Calculated properties

| Formula | Symmetry | Case | Method | Volume per atom [A^3/atom] | lab value |
|---|---|---|---|---|---|
| hexagonal TiSiO4 (titanium orthosilicate) | P-6m2, no. 187 | - | r²SCAN | 20 | - |
| monoclinic GaN3Sc2 | C2/m, no. 12 | - | PBE | 11 | - |
| rhombohedral LiNaS6Ta2 | R3, no. 146 | - | MACE-MPA-0 (machine-learned potential) | 21 | - |
| TiMoH | Cm | - | PET-OMat-S (machine-learned potential) | 11 | - |
| orthorhombic MgSeTe4Zn4 | Imm2, no. 44 | -1.2% uniaxial deformation along [001] | PET-MAD-S 1.6+D3(BJ) (machine-learned potential) | 28 | - |
| CuCl | I41/amd | +0.8% uniaxial strain along [100] | PBE | 23 | unstrained CuCl (P63mc): volume = 21.25 Å³/atom (diffraction) |
| tetragonal ordered Hf0.5Ti0.5O2 | I41md, no. 109 | - | TPSS | 12 | - |
| monoclinic Ge2Si2TiZr | C2, no. 5 | - | PBE | 16 | - |
| rhombohedral MoN5Ti4 | R-3m, no. 166 | +1.5% uniaxial deformation along [0001] | PBEsol | 9 | - |
| cubic perovskite strontium titanium trioxide | - | - | PBEsol | 12 | volume = 11.91 Å³/atom (diffraction) |
| tetragonal ordered Ge0.75Si0.25 | P-4m2, no. 115 | - | r²SCAN | 22 | - |
| La4N3F3 | P2/m | -3% biaxial strain in the (001) plane | PET-MAD-S 1.6 (machine-learned potential) | 17 | - |
| In2NAs | R3m | -3% biaxial strain in the (0001) plane | PBE | 21 | - |
| high tridymite (silicon(IV) oxide) | - | - | non-SCC DFTB (tight binding) | 16 | volume = 15.23 Å³/atom (diffraction) |
| CaAl2Si2-type BaCd2As2 | P-3m1 | - | PET-MAD-S 1.6 (machine-learned potential) | 28 | - |
| cubic rubidium tribromoplumbate | Pm-3m, no. 221 | at 2 gigapascals | PBEsol | 37 | - |
| AuAsP2Se7 | C2 | - | PBEsol | 26 | - |
| rhombohedral AlCo8Ta3 | R3m, no. 160 | - | PBE | 13 | - |
| MnFe2Ge | Fm-3m | - | PET-OMat-S (machine-learned potential) | 11 | - |
| monoclinic ordered WSe0.25Te1.75 | Pm, no. 6 | - | PBE+D3(BJ) | 24 | - |
| monoclinic As4Ga3P2Sb3 | Cm, no. 8 | - | PET-OMat-S (machine-learned potential) | 25 | - |
| CuBS2 | I-42d | -2.4% biaxial strain in the (001) plane | PBEsol | 13 | - |
| monoclinic CoPt2RuSi4 | Pm, no. 6 | at 6 gigapascals | PBEsol | 13 | - |
| rhombohedral C2TiVW | R3m, no. 160 | biaxial ε∥ = +1.2%, (0001) plane | PBEsol | 11 | - |